Calculated properties

RbCd4P2As (space group R-3m), biaxial ε∥ = +1%, (0001) plane | GGA-PBEsol | lowest zone-center optical phonon frequency (negative if imaginary): 34.36 cm^-1
BeHg3S2Se2 (space group Fmm2) | PET-MAD-S 1.6 (machine-learned potential) | G_VRH: 21.52 GPa | Young's modulus E in the Hill approximation: 57.35 GPa | max. Γ phonon freq. (computed cell): 553.9 cm^-1 | ΔE_mix vs. P-4m2 Be2SSe and P-4m2 Hg2SSe: 5.955 meV atom⁻¹ | Poisson's ratio (Voigt–Reuss–Hill average): 0.332 | polycrystalline longitudinal sound velocity: 3.461 km/s
YCuOS (space group P4/nmm) | GGA-PBEsol | conduction-band effective mass: 0.31 m0
CaCoCu2 (space group R3m) | r²SCAN | density: 5.139 g/cm^3 | average distance from each atom to its closest neighbor: 2.512 Å | unit-cell parameter a: 4.118 Å | unit-cell parameter c: 14.92 Å | mean distance d_avg of the 7 nearest atoms from the Co site: 2.499 Å
ordered Si0.5Sn0.5 (space group P-6m2), biaxial ε∥ = +0.8%, (0001) plane | GGA-PBEsol | atomic volume: 27 Å³/atom
Sr2AlGeP (space group P2_1/m), with the lattice vectors of Ca2AlGeP | HSE | calculated minimum direct band gap: 0.208 eV
InGa2PAs2 (space group I-4m2) | HSE | unit-cell parameter a: 4.054 Å | unit-cell parameter c: 17.36 Å | density: 5.065 g/cm^3 | average distance from each atom to its closest neighbor: 2.462 Å | average distance from In to its 4 nearest neighbors: 2.601 Å
Hf3NbC2N2 (space group Pmm2) | MACE-MPA-0 (machine-learned potential) (remark: without LO-TO splitting) | highest-frequency Γ mode without LO–TO splitting: 580 cm^-1
Ba2SrIn2As2P2 (space group Cm) | SOGGA | enthalpy of formation: -0.8 eV atom⁻¹
lanthanum fluoride selenide (space group P4/nmm), with the lattice vectors of LaSF | B3PW91 | calculated band gap Eg: 2.2 eV; vs expt.: unstrained LaSeF (P4/nmm): band gap = 2.3 eV (powder, diffuse reflectance)
Al4CS2O2 (space group Cmc21) | MACE-MPA-0+D3(BJ) (machine-learned potential) (remark: doubtful: the cell and its end members may not have kept one structure) | ΔE_mix vs. Cmc21 Al4CO4 and Cmc21 Al4CS4: 80.65 meV atom⁻¹
Ir2B3 (space group P6_3/mmc) | LAK | enthalpy of formation: -0.1 eV atom⁻¹